Computed values

| Crystal | Symmetry | Method | Remark | Result | lab value |
|---|---|---|---|---|---|
| U2S3I2 | C2/m | HSE | - | theoretical least direct gap 1.47 eV | - |
| KNa$_2$LiRh$_2$O$_6$ | C2/m | HSE | - | theoretical least direct gap 1.53 eV | - |
| CaMn2O4 | I41/a | HSE | - | theoretical least direct gap 3.62 eV | - |
| Cu2CoTi3(PO4)6 | P1 | HSE | - | theoretical least direct gap 0.71 eV | - |
| CaNpCl$_6$ | C2/m | HSE | - | theoretical least direct gap 3.56 eV | - |
| BaMgAsH | P3m1 | r²SCAN | - | theoretical least direct gap 2.70 eV | - |
| Cs$_4$GaBr$_7$ | C2 | HSE | - | theoretical least direct gap 3.74 eV; theoretical band gap with spin-orbit coupling 3.65 eV | - |
| NbON | Fdd2 | HSE | - | theoretical least direct gap 2.20 eV; theoretical band gap with spin-orbit coupling 2.16 eV | NbON (P21/c): band gap 2.1 eV (film), optical gap 2.1 eV (at an unstated temperature, on a film) |
| CaPb$_2$PuO$_6$ | P2$_1$/c | r²SCAN | - | theoretical least direct gap 0.90 eV; theoretical band gap with spin-orbit coupling 0.83 eV | - |
| SrAgAlF$_6$ | P$\bar{3}$1c | HSE | - | theoretical least direct gap 5.12 eV; theoretical band gap with spin-orbit coupling 5.03 eV | - |
| CsFeO$_4$ | Pnma | HSE | - | theoretical least direct gap 1.77 eV | - |
| Na2USe4 | Cmmm, No. 65 | HSE | - | theoretical least direct gap 1.54 eV; theoretical band gap with spin-orbit coupling 0.95 eV; theoretical least direct gap with spin-orbit coupling 1.24 eV | - |
| K3Ag2O4 | Cmcm | r²SCAN | - | theoretical least direct gap 0.90 eV | - |
| FeIn$_2$SnO$_6$ | P1 | HSE | - | theoretical least direct gap 0.75 eV; theoretical band gap with spin-orbit coupling 0.72 eV | - |
| C$_{22}$H$_{28}$CoN$_2$O$_{10}$ | P$\bar{1}$ | r²SCAN+rVV10 | - | theoretical least direct gap 1.46 eV | - |
| Rb$_4$SeS | R$\bar{3}$m | HSE | - | theoretical least direct gap 2.97 eV; theoretical band gap with spin-orbit coupling 2.75 eV | - |
| C$_7$H$_6$FNO | P2$_1$/c | HSE | - | theoretical least direct gap 4.78 eV; theoretical band gap with spin-orbit coupling 4.72 eV | - |
| TmScO$_2$Se | P2$_1$/m | r²SCAN | 4f levels left out | theoretical least direct gap 3.29 eV | - |
| BiGaRh2S6 | P21/m | HSE | - | theoretical least direct gap 1.98 eV; theoretical band gap with spin-orbit coupling 1.55 eV; theoretical least direct gap with spin-orbit coupling 1.79 eV | - |
| MgV$_2$O$_2$(PO$_4$)$_2$ | P1 | HSE | - | theoretical least direct gap 2.53 eV | - |
| Hf2Pd2AlBi | I-42d, No. 122 | r²SCAN | - | theoretical least direct gap 0.47 eV; theoretical band gap with spin-orbit coupling 0.46 eV | - |
| Hg$_2$TeBr$_3$ | P2$_1$/c | HSE | - | theoretical least direct gap 2.73 eV; theoretical band gap with spin-orbit coupling 2.62 eV; theoretical least direct gap with spin-orbit coupling 2.65 eV | band gap 2.03 eV (optical absorption edge) |
| C$_3$H$_{15}$Cl$_3$MnNO$_3$P | P2$_1$ | HSE | - | theoretical least direct gap 5.36 eV | - |
| PN$_2$H | P2$_1$2$_1$2$_1$ | HSE | - | theoretical least direct gap 6.27 eV; theoretical band gap with spin-orbit coupling 6.27 eV | - |